Simulation summary

| compound | symmetry | case | functional | remark | calculated band-gap energy [eV] | lab value |
|---|---|---|---|---|---|---|
| (11-20) Hf2CSi surface | P63/mmc | 8.1-Å-thick slab | HSE06 hybrid DFT | - | 0.00 | - |
| Sc3FeIn3Ge2 | P-62m | (10-10) surface, 6.1 Å film | r2SCAN+SOC | - | 0.00 | - |
| (110) Co2Ni2GeSi3 surface | Fmm2 | 6.6-Å-thick slab | HSE06 hybrid DFT | - | 0.00 | - |
| hexagonal YH3O3 | P63/m | - | HSE06 hybrid DFT | - | 5.58 | - |
| (001) HfVGe surface | P4/nmm | 21.6-Å-thick slab | HSE06 hybrid DFT | - | 0.00 | - |
| ZrSn3Se8 | P2/m | sheet, 2 layers | rVV10 | doubtful: the gap is so narrow that the bands may be crossed or inverted | 0.03 | - |
| Sn2Ge2STe3 | P-1 | - | optB88-vdW | - | 0.20 | - |
| (100) Ti2NbAl5 surface | I4/mmm | 9.8-Å-thick slab | HISS | - | 0.00 | - |
| Y5RhPd4 | P4/mmm | - | MS-B86bl | - | 0.00 | - |
| HfTiS2Se2 | Pm | free-standing 2D crystal, 3-layer slab | rMS-RPBEl | doubtful: the gap is so narrow that the bands may be crossed or inverted | 0.14 | - |
| Ta2W3 | Fmmm | - | mBEEF | - | 0.00 | - |
| (11-20) NaRhS2 surface | P-3m1 | 7.2-Å-thick slab | HSE12s | - | 1.45 | - |
| Cr12SnSi3 | Fm-3 | - | r2SCAN meta-GGA | - | 0.00 | - |
| Ti3Mo3Ge2Si | P-62m | (10-10) surface, 18.1 Å film | r2SCAN meta-GGA | - | 0.00 | - |
| GeO2 | Pnma | (100) surface, 9.7 Å film | TASK | - | 4.27 | bulk GeO2 (rutile, P42/mnm): band gap 4.68 eV (10 K, optical absorption) |
| (100) Cu2Ge3O8 surface | C2/m | 9.6-Å-thick slab | HISS | not the ground state | 4.03 | - |
| CaYS2 | P4/mmm | - | r2SCAN meta-GGA | - | 0.00 | - |
| ScPt2Zn2Ga2 | R-3m | (0001) surface, 13.8 Å film | LDA (VWN) | - | 0.00 | - |
| (110) NbV2Mo surface | P4/mmm | 4.3-Å-thick slab | r2SCAN meta-GGA | - | 0.00 | - |
| TcP3 | Pnma | - | DFT-LDA | - | 0.34 | - |
| (110) AuCuSn3 surface | P-1 | 7.6-Å-thick slab | r2SCAN meta-GGA | - | 0.00 | - |
| Sc2S2BrI | Pmm2 | free-standing 2D crystal, 2-layer slab | HSEsol | - | 2.72 | - |
| CdHg2ZnS4 | P3m1 | (11-20) surface, 10.1 Å film | DFT (PBEsol) | - | 1.12 | - |
| (010) Sc2S3 surface | C2/c | 10.8-Å-thick slab | r2SCAN meta-GGA | - | 2.03 | bulk Sc2S3 (Fddd): band gap 2.8 eV |
| LaYGeSe | R3m | (11-20) surface, 6.3 Å film | r2SCAN meta-GGA | - | 0.00 | - |
| (11-20) Ba4Rh2AuZn surface | P-6m2 | 6.8-Å-thick slab | r2SCAN+rVV10 | - | 0.00 | - |
| (110) Y2PdGa surface | P4/mmm | 4.9-Å-thick slab | HSE06 hybrid DFT | - | 0.00 | - |
| MnNi4Ge | - | (100) film, about 11 Å thick (on the ordered crystal's own axes) | HSE06 hybrid DFT | - | 0.00 | - |
| CoTeBr | Pmmn | - | r2SCAN+rVV10 | - | 0.00 | - |
| GaSeF | Pnnm | free-standing 2D crystal, 2-layer slab | GW (G0W0 from r2SCAN) | - | 5.10 | - |
| (11-20) CoNiCu2 surface | P3m1 | 7.4-Å-thick slab | HSE06 hybrid DFT | - | 0.00 | - |
| (010) Co2Hf3Ge4 surface | C2/m | 7.9-Å-thick slab | HSE06 hybrid DFT | - | 0.00 | - |